Calculations on monoclinic ordered CdS<sub>0.75</sub>Te<sub>0.25</sub> (Cm, monoclinic) with hybrid DFT (HSE06) yield a V/N of 27.7 Å^3/atom.
With DFT-PBEsol, we obtain for hexagonal BaGaGe (P-6m2, hexagonal) a V/N of 26.9 Å^3/atom.
Calculations on rhombohedral Sc<sub>2</sub>CS (R-3m, rhombohedral) with PET-OMat-S (machine-learned potential) yield a V/N of 15.3 Å^3/atom.
Measurements on Cu2ZnGeSe4 (I-42m) find a volume of 21.73 Å³/atom (diffraction). Calculations on Cu2ZnGeSe4 (Fmm2) with MACE-MPA-0 (machine-learned potential) yield a V/N of 22.6 Å^3/atom.
With PET-OMAD-S (machine-learned potential), we obtain for triclinic ordered Cu<sub>2</sub>ZnSiTe<sub>3.5</sub>Se<sub>0.5</sub> (P1, triclinic) a V/N of 25.5 Å^3/atom.
Calculations on monoclinic Ca<sub>4</sub>Mg<sub>2</sub>CoRh<sub>3</sub> (C2, monoclinic) with DFT (r2SCAN) yield a V/N of 21.6 Å^3/atom.
With BEEF-vdW, we obtain for Pd4Cu (Fmmm) a V/N of 15.1 Å^3/atom.
Calculations on tetragonal ZrTa<sub>2</sub>Si<sub>2</sub> (P4/mbm, tetragonal) with MACE-MPA-0 (machine-learned potential) yield a V/N of 16.4 Å^3/atom.
Calculations on monoclinic Sr<sub>3</sub>In<sub>4</sub>Ge<sub>2</sub> (C2/m, monoclinic) with PET-OMAD-S (machine-learned potential) yield a V/N of 27.5 Å^3/atom.
With DFT-PBEsol, we obtain for orthorhombic Ca<sub>3</sub>SiS (Imma, orthorhombic) a V/N of 27.5 Å^3/atom.
Calculations on tetragonal CeCo₂B₂C (I4/mmm) with DFT (r2SCAN) yield a V/N of 10.8 Å^3/atom.
With DFT (r2SCAN), we obtain for BeZnS2 (I-42d) a V/N of 16.8 Å^3/atom.